First-principles data

Q: What does GFN1-xTB (tight binding) give for WSSe [R3m, rhombohedral] (at 3 GPa)?
A: The average volume per atom is 17 Å^3/atom.

Q: What does DFT-PBEsol give for WMoN2 [Pmc2_1, orthorhombic] (-1.6% biaxial strain in the (010) plane)?
A: The average volume per atom is 10 Å^3/atom.

Task: estimate the DFT-PBE result for Sn3Si5 [Pm].
Answer: Debye temperature from elastic wave velocities 352.3 K

Task: estimate the SevenNet-l3i5+D3(BJ) (machine-learned potential) result for Zn4GeSiO8 [I-4] (+1.5% uniaxial strain along [001]).
Answer: average volume per atom 12 Å^3/atom

Q: What does DFT-PBE give for ErCo12B6 [R-3m]?
A: The enthalpy of formation is -0.3 eV per atom.

Task: estimate the PET-OMAD-S (machine-learned potential) result for B2 RuGa [Pm-3m, cubic].
Answer: B_0 206 GPa

Task: estimate the DFT-PBE result for HfNbVTiO8 [Pmmm, orthorhombic].
Answer: total magnetic moment per atom 0.1 Bohr magnetons per atom

Q: What does DFT-r2SCAN give for TiS [P6_3/mmc, hexagonal] (remark: doubtful: it includes the strain energy of another functional's geometry)?
A: The enthalpy of formation is -1.6 eV per atom.
Measurements on it find a formation enthalpy of -269.8 kJ/mol, or -1.398 eV/atom (thermochemical tables of Kubaschewski et al.).

Task: estimate the HSE03 result for Al2NP [R3m, rhombohedral] (-1% biaxial strain in the (0001) plane).
Answer: computed electronic band gap 0.0 eV

Task: estimate the PBE+D3(BJ) result for VBrCl [Cm, monoclinic] (+1% uniaxial strain along [100], other dimensions held).
Answer: average nearest-neighbor distance 2.517 angstrom, shortest Br–neighbor distance in the first coordination shell 2.588 angstrom and longest Br bond length in the first coordination shell 2.596 angstrom

Task: estimate the DFT (LDA) result for KNa3Ga6 [I4mm, tetragonal] (-1.5% biaxial strain in the (001) plane).
Answer: lattice constant a 5.776 angstrom, unit-cell edge length c 13.39 angstrom, ρ_calc 3.912 g/cm^3, average nearest-neighbor distance 2.704 angstrom, shortest Ga–neighbor distance in the first coordination shell 2.337 angstrom and longest Ga bond length in the first coordination shell 3.206 angstrom

Q: What does HSE06@PBE give for calcite-type GaBO3 (-1.5% uniaxial strain along [1-100], other dimensions held)?
A: The computed electronic band gap is 6.2 eV.